DFT results

lonsdaleite (C) (P63/mmc), N substituting for C, 1 in 48
functional: r2SCAN
remark: doubtful: it includes the strain energy of another functional's geometry
substitution energy: 5.01 eV

NaTmO2 (I41/amd, No. 141), (001) surface plane, 7.7 Å film
functional: PBE
net magnetic moment: 0.50 μB per atom

CrO3 (Ama2, No. 40), N dopant on an O site (N_O) (site 1 of 3), 4.17% N
functional: PBE+D3(BJ)
calculated widest gap near the Fermi level: 1.012 eV
calculated gap between filled and empty levels: 1.012 eV
experiment: undoped CrO3 (Ama2): optical gap = 2.0 eV (crystalline)

KMnFeAs2 (Cmme)
functional: SevenNet-0 (machine-learned potential)
formation energy: -0.34 eV per atom

O3-type NaCrS2, (11-20) surface plane, 5.3 Å film
functional: HSEsol
remark: doubtful: the cells may be in different spin or electronic states, so their differences needn't come from the stated change
largest spin moment on one atom: 2.932 μB

Ta4Zn5 (I4/mmm, No. 139), Ag dopant on a Zn site (Ag_Zn) (12-fold site), 6.67% Ag
functional: PBE
lattice constant a: 9.268 Å
lattice constant c: 3.463 Å
mean distance from the doped site to its 12 nearest neighbours: 2.926 Å
change in volume per atom: 0.763 %

Ca2VN3 (C2/c), (001) surface, 17.2 Å film
functional: r2SCAN
calculated band gap: 1.85 eV

HfMoN2 (P-6m2), (11-20) surface, 4.4 Å film
functional: PBE
work function: 3.89 eV

Mg6ZnO7 (C2/m, No. 12)
functional: r2SCAN
lattice constant a: 9.865 Å
lattice constant b: 2.976 Å
lattice constant c: 8.922 Å

PtPdF8 (C2), (100) surface, 13.5 Å film
functional: PBE
mean distance to the nearest neighbour: 1.925 Å
distance between the film's outermost nuclei: 13.19 Å
shortest distance between two atoms: 1.875 Å

Au5InSn6 (C2/m)
functional: PBEsol
density of states within about 0.4 eV of the Fermi level: 0.400 states/eV per atom

Mo2Te3S (Cm, No. 8)
functional: rev-vdW-DF2
lattice constant a: 28.34 Å
lattice constant b: 3.439 Å
lattice constant c: 5.940 Å
density: 7.101 g/cm³
mean distance to the nearest neighbour: 2.572 Å
β of the conventional cell: 101.4 °

YTaO4 (P21/c, No. 14)
functional: MACE-MPA-0+D3(BJ) (machine-learned potential)
formation energy: -3.47 eV per atom
experiment: YTaO4 (M' monoclinic, P2/c): formation enthalpy = -2067 kJ/mol (powder, 298 K, oxide melt solution calorimetry with literature oxide enthalpies)

TiOCl (Pmmn, No. 59), sheet, 1 layer
functional: LDA
remark: doubtful: it includes the strain energy of another functional's geometry
formation energy: -2.63 eV per atom

Sc3BiS2Se2Te2, sheet
functional: PBEsol
remark: doubtful
ionization potential: 5.72 eV

GaAl2As3 (C2/m, No. 12), neutral As antisite on the Al site (As_Al), 30-atom cell
functional: PBE
density of states within about 0.4 eV of the Fermi level: 0.425 states/eV per atom

SiGeO4 (Cmmm, No. 65), (010) surface plane, 12.4 Å film
functional: PBEsol
calculated smallest direct gap: 2.091 eV

Zr3NbMoWN6 (Cm, No. 8)
functional: r2SCAN
volume: 11.5 Å³ per atom

ScIn2Al3N6 (Cm)
functional: PBE
mean electronic relative permittivity: 5.984
long-wavelength refractive index (mean over directions): 2.446

GeSi2N4 (Pm), neutral Si vacancy (site 1 of 4), 28-atom cell, from the pure elements
functional: PBE+D3
remark: doubtful: it includes the strain energy of another functional's geometry
formation energy: 11.24 eV

PbHg2Sn2S5 (I4/mmm, No. 139)
functional: PBEsol
volume: 23.6 Å³ per atom

NaAlGe (P4/nmm, No. 129), (100) surface plane, 4.2 Å film
functional: PBE
remark: doubtful: the gap is so narrow that the bands may be crossed or inverted
calculated smallest direct gap: 0.081 eV

SrTeO3 (P21/m, No. 11)
functional: r2SCAN
mean electron effective mass: 1.22 electron masses

MnAs (Pnma, No. 62), (001) surface plane, 11.9 Å film
functional: rev-vdW-DF2
work function: 4.90 eV